{"formula": "tetragonal InN4Sc2Y", "sg": "#99", "case": "(001)-plane biaxial strain: -2.25%, cell clamped out of plane", "xc": "PET-MAD-S 1.6 (machine-learned potential)", "remark": "without LO-TO splitting", "top optical phonon [cm-1]": 609}
{"formula": "Heusler Cu2InLu", "xc": "DFT (PBEsol)", "remark": "without LO-TO splitting", "top optical phonon [cm-1]": 162}
{"formula": "cubic KNbO6SbSr", "sg": "#216", "xc": "MACE-MPA-0 (machine-learned potential)", "remark": "without LO-TO splitting", "top optical phonon [cm-1]": 578}
{"formula": "hexagonal FeSTeTi6", "sg": "#174", "xc": "PET-OMat-S (machine-learned potential)", "remark": "without LO-TO splitting", "top optical phonon [cm-1]": 300}
{"formula": "zinc-blende ZnS", "xc": "DFT (PBE)", "remark": "without LO-TO splitting", "top optical phonon [cm-1]": 264, "expt.": "highest zone-centre phonon 277 cm⁻¹ (Raman scattering at room temperature)"}
{"formula": "IrPt2NiAl4", "sg": "Pmm2", "xc": "SevenNet-l3i5 (machine-learned potential)", "remark": "without LO-TO splitting", "top optical phonon [cm-1]": 363}
{"formula": "cubic LaPt2Ti", "sg": "#225", "xc": "DFT (r2SCAN)", "remark": "not the ground state; without LO-TO splitting", "top optical phonon [cm-1]": 156}
{"formula": "Na4BN2Cl", "sg": "P4/mmm", "case": "on the lattice of Cu4BN2Cl", "xc": "DFT (PBEsol)", "remark": "without LO-TO splitting", "top optical phonon [cm-1]": 1668}